Compound & Space group & System & Functional & Remark & Result & measured \\
\hline
monoclinic Ba3 In2 P4 & No. 15 & - & r2SCAN & - & lattice thermal conductivity in its best direction at 300 K by the Boltzmann equation in r2SCAN 1.47 W/(m K) & - \\
orthorhombic O4 S3 Tb4 & No. 38 & - & r2SCANh & without LO-TO splitting & highest zone-center phonon 569 cm⁻¹ & - \\
cadmoselite (CdSe) & - & - & DD-RSH-CAM with spin-orbit coupling & - & calculated band gap 1.9 eV & band gap = 1.8 eV (295 K) \\
(0001)-oriented hexagonal Ni2 Si1 Sr1 surface & No. 194 & spin-unpolarized & r2SCAN+rVV10 & - & surface energy 1.2 J/m² & - \\
zinc-blende BePo & F-43m & - & r2SCAN & - & lattice thermal conductivity along a at 300 K by the Boltzmann equation in r2SCAN 48.78 W/(m K); lattice thermal conductivity along b at 300 K by the Boltzmann equation in r2SCAN 48.78 W/(m K); lattice thermal conductivity along c at 300 K by the Boltzmann equation in r2SCAN 48.78 W/(m K); free path beyond which half of the heat is carried at 300 K by the Boltzmann equation in r2SCAN 151.6 nm; mean lattice thermal conductivity with one isotope of each element at 300 K by the Boltzmann equation in r2SCAN 48.78 W/(m K); share of the heat-carrying phonons' scattering that is by four-phonon collisions at 300 K by the Boltzmann equation in r2SCAN 11.9 % & - \\
Nd2CoS & R-3m & - & r2SCAN & - & formation energy -1.0 eV per atom & - \\
orthorhombic Al2 Cu1 Ir1 & No. 67 & - & r2SCAN & - & phonon-limited resistivity at 300 K along the best direction in r2SCAN 22.10 μΩ cm & - \\
Cu2ZnSiTe2S2 & C2 & - & r2SCAN & - & volume 22 Å³ per atom & - \\
ScMn2B4 & Immm & - & r2SCAN & - & magnetic moment 0.0 μB per atom & - \\
tetragonal Ru2 Ta1 & No. 139 & - & r2SCAN+rVV10 & - & formation energy -0.1 eV per atom & - \\
cubic Si1 Tc2 V1 & No. 225 & - & PBEsol & - & resistivity at 300 K of a square wire 8 nm wide 22.8 μΩ cm & - \\
(110)-oriented tetragonal Ge4 Mn1 Rh1 surface & No. 140 & - & r2SCAN & - & surface energy 0.7 J/m² & - \\
Hf3GeN & Cmcm & - & r2SCAN & - & formation energy -1.2 eV per atom & - \\
CdAlAsS & R3m & - & HSE06 & with a line 82% as strong at 413 cm⁻¹ & frequency of the strongest infrared line in HSE06 356 cm⁻¹ & - \\
Fe5Ni & Cmmm & (131) surface & r2SCAN & - & surface energy 2.4 J/m² & - \\
tetragonal Al2 As1 Bi1 & No. 115 & - & r2SCAN+rVV10 & - & volume 27 Å³ per atom & - \\
monoclinic Al1 Se3 Y1 & No. 6 & - & HSE06 & - & volume 28 Å³ per atom & - \\
MgMo2O4 & Fd-3m & - & r2SCAN+U & - & free path beyond which half of the heat is carried at 300 K by the Boltzmann equation in r2SCAN+U 166.7 nm; share of the heat-carrying phonons' scattering that is by four-phonon collisions at 300 K by the Boltzmann equation in r2SCAN+U 19.5 %; rise in the lattice thermal conductivity in r2SCAN+U at 300 K with one isotope of each element 8.15 % & - \\
hexagonal In1 S1 & No. 194 & - & optB86b-vdW & - & formation energy -0.5 eV per atom & In1 S1 (Pnnm): formation enthalpy = -33 kcal/mol (298 K) \\
orthorhombic Al1 N1 O1 Zn1 & No. 26 & temperature: 300, carriers: holes, doping: 19 & AMSET, without screening, in r2SCAN with spin-orbit coupling & - & mobility of holes at 300 K by AMSET 31 cm²/(V s); Seebeck coefficient with 10¹⁹ holes per cm³ at 300 K by AMSET 385 μV/K; peak power factor with holes at 300 K by AMSET 6.2 μW/(cm K²) & - \\
orthorhombic Ge2 Sc1 & No. 63 & compare: mixture & PBEsol against the same mixture relaxed again & - & energy in PBEsol above the mixture of its competing phases -51 meV per atom & - \\
orthorhombic O1 Re1 Sc3 & No. 63 & - & r2SCAN & the magnetic order is undecided & largest atomic moment 0.04 μB; magnetisation 0.03 T; size of the spin polarisation at Fermi level 24 % & - \\
monoclinic S2 Se1 Zr2 & No. 12 & wavelength: 555, thickness: 200 & PBEsol, for the best-conducting or the mean polarisation & above a zero of ε1 at 1.96 eV that is too damped to count & energy of the lowest plasmon for the best-conducting or the mean polarisation 19.29 eV & - \\
chalcopyrite BeSnAs$_{2}$ & - & - & HSE06 & - & least vertical distance from the electrons' band to the next, near its edge, in HSE06, up to 5 eV 0.12 eV & - \\
orthorhombic Li1 O1 Rb1 & No. 62 & - & optB86b-vdW & - & volume 17 Å³ per atom & volume = 17.11 Å³/atom (diffraction) \\
ZrCuSiAs-type LaZnAsO & P4/nmm & - & PBEsol, with HSE06's band energies & - & weighted electron mobility, the mobility times the density-of-states mass to the power 3/2 30 cm²/(V s); electron mobility along c, where the crystal is tetragonal, trigonal or hexagonal 67 cm²/(V s) & - \\
monoclinic Lu1 O4 Sb1 & No. 14 & - & HSE06 & - & volume 12 Å³ per atom & - \\
tetragonal Gd2 Mo1 O6 & No. 142 & - & r2SCAN+U & - & formation energy -3.1 eV per atom & - \\
inverse trirutile Cr$_{2}$WO$_{6}$ & - & - & Boltzmann equation in r2SCAN & - & share of the lattice thermal conductivity that is tunnelling between modes at 300 K by the Boltzmann equation in r2SCAN 2.00 %; mean width of the phonons, as a share of their frequency, at 300 K by the Boltzmann equation in r2SCAN 0.90 % & - \\
orthorhombic Cu1 Hg1 In1 Te3 & No. 20 & - & HSE06+D3 & - & calculated band gap 0.8 eV & - \\
tetragonal Br1 H1 Sr1 & No. 129 & - & r2SCAN+rVV10 & - & shear modulus 24 GPa; Young's modulus 61 GPa & - \\
orthorhombic Cu3 Na1 O2 & No. 72 & - & r2SCAN+U & - & magnetic moment 0.0 μB per atom & - \\